{"formula": "tetragonal HfZr2N3", "sg": "I4/mmm, No. 139", "case": "+1% (100) biaxial strain", "xc": "DFT-PBEsol", "energy relative to the unstrained cell [meV/atom]": 3.717, "mean in-plane stress, positive in tension [GPa]": 5.191}
{"formula": "ScNi2", "sg": "Fd-3m", "case": "+1% biaxial strain in the (001) plane", "xc": "DFT-PBEsol", "density [g/cm³]": 6.760, "mean distance to the nearest neighbour [Å]": 2.540, "shortest distance from Ni to its first shell of neighbours [Å]": 2.408, "longest distance from Ni to its first shell of neighbours [Å]": 2.433, "strain normal to the (001) plane [%]": -1.110}
{"formula": "trigonal Si3C2Sn", "sg": "P3m1, No. 156", "case": "-1.2% (0001) biaxial strain", "xc": "DFT-PBE", "lattice constant a [Å]": 3.470, "lattice constant c [Å]": 9.062, "density [g/cm³]": 3.989, "mean distance to the nearest neighbour [Å]": 1.987, "shortest distance from Sn to its first shell of neighbours [Å]": 2.188, "longest distance from Sn to its first shell of neighbours [Å]": 2.188}
{"formula": "trigonal InAlN2", "sg": "P3m1, No. 156", "case": "in the unit cell of GaAlN2", "xc": "PBE0@PBE", "calculated band gap [eV]": 2.7, "observed": "Al0.5In0.5N (alloy, wurtzite, P63mc): optical gap = 2.56 eV (film, sputtered on sapphire, degenerate n-type 10^20-10^21 cm-3, Burstein-Moss shifted)"}
{"formula": "tetragonal SiO2", "sg": "I4/mmm, No. 139", "case": "+1.5% (001) biaxial strain", "xc": "GLLB-SC", "remark": "doubtful", "hole mass (harmonic mean over directions) [m_e]": 1.816}
{"formula": "tetragonal ZnGeAs2", "sg": "P-4m2, No. 115", "xc": "DFT (LDA)", "bulk modulus [GPa]": 72}
{"formula": "Pt2Mo-type VNi2", "sg": "Immm, No. 71", "case": "external pressure of 1.5 GPa", "xc": "DFT-PBE", "density of states within about 0.2 eV of the Fermi level [states/eV per atom]": 0.894, "mean Fermi velocity [10⁵ m/s]": 3.360, "Drude plasma energy (mean over directions) [eV]": 5.243, "resistivity times mean free path, ρλ (mean over directions) [10⁻¹⁶ Ω m²]": 6.719}
{"formula": "Ga4PAs3", "sg": "Amm2", "case": "on the lattice of Al4PAs3", "xc": "DFT (LDA)", "calculated band gap [eV]": 0.7, "observed": "Ga4PAs3 (alloy, F-43m): band gap = 1.72 eV (film, photoluminescence)"}